Simulation summary

GGA-PBE run on WTe2 (Pmn21), sheet, 1 layer finished: WF = 4.3 eV; vs expt.: WTe2 (Pmn21): work function = 4.9 eV ((001) face, laser ARPES)
GGA-PBE run on orthorhombic MoRe2O9 (Cmmm), P substitutional on O (site 3 of 4), site fraction 1/18 finished: density of states within about 0.4 eV of the Fermi energy = 0.364 states/eV per atom
LDA (VWN) run on (1 1 0) orthorhombic copper diselenide surface (Pnnm), 7.9 Å thick film (remark: doubtful: it includes the strain energy of another functional's geometry) finished: surface energy = 0.7 J/m^2
rev-vdW-DF2 run on GeBi2Te4 (R-3m) finished: a = 4.360 angstrom, c-axis length = 41.50 angstrom, density = 7.300 g cm⁻³, average distance from each atom to its closest neighbor = 3.049 angstrom, average layer-to-layer distance = 13.83 angstrom; vs expt.: a = 4.322 Å (trigonal), density = 7.54 g/cm³ (hexagonal, experimental density)
HSEsol run on BaScO2I (Cmcm), (100) surface, 9.1 Å film finished: electron affinity χ = 3.8 eV
LDA run on monoclinic AlCuSSe (Cc) finished: E_f = -0.8 eV per atom
GGA-PBEsol run on rhombohedral RuLaSr2O6 (R-3) finished: V/N = 15 Å³ per atom
PET-OMat-S (machine-learned potential) run on (0 0 1) C54-titanium disilicide surface, 10.6 Å thick film finished: surface energy = 1.7 J/m^2
PBE+D3 run on BiSb3Te6, neutral Te vacancy (site 6 of 6) in a sheet, 20-atom cell (remark: doubtful) finished: VBM depth below vacuum = 4.6 eV
MACE-MPA-0 (machine-learned potential) run on beta-gallium sesquioxide finished: V/N = 11 Å³ per atom; vs expt.: volume = 10.44 Å³/atom (273 K, diffraction)
LDA run on Sb3In2GaSe6Te3, atomically thin sheet (remark: doubtful) finished: VBM depth below vacuum = 4.8 eV
GGA-PBEsol run on rhombohedral Co3CrSi4 (R3), neutral missing Co atom, 32-atom supercell (remark: doubtful) finished: M_tot per cell = 2.342 μB